Calculated properties

Mg10SSe8Te [Cm] / PBEsol+D3(BJ) (remark: doubtful) / orientationally averaged effective hole mass (harmonic average): 0.747 m0
LaF3 [Pnma] / HSE06+D3(BJ)-ATM / calculated minimum direct band gap: 9.654 eV [measured: LaF3 (P-3c1): band gap = 9.7 eV]
MgCd$_2$Te$_3$ [P3m1, No. 156] / GW (G0W0 from LDA) / calculated bandgap energy: 1.8 eV
ordered Ge$_{0.75}$Si$_{0.25}$ [R-3m, No. 166] / r2SCAN / calculated bandgap energy: 0.6 eV
simple cubic arsenic / PBE+D3 / volume: 20 Å3/atom [measured: As (R-3m): volume = 21.53 Å³/atom (diffraction)]
SbSBr (antimony sulfide bromide) [Pnma, No. 62] / PBE+D3 / orientationally averaged effective hole mass (harmonic average): 0.667 m0
ZrSe$_2$ (zirconium(IV) selenide), two-dimensional (2D) nanosheet, uniaxial Δa/a$_0$ = -1.2%, with a the shortest lattice vector / PBEsol / strain energy: 1.279 meV atom⁻¹ / uniaxial stress (tension positive): -0.814 N/m
Ge2SbGaTe5 [P3m1], +1.5% biaxial strain in the (0001) plane / rev-vdW-DF2 / strain energy: 2.416 meV atom⁻¹ / mean in-plane normal stress in the tension-positive convention: 0.932 GPa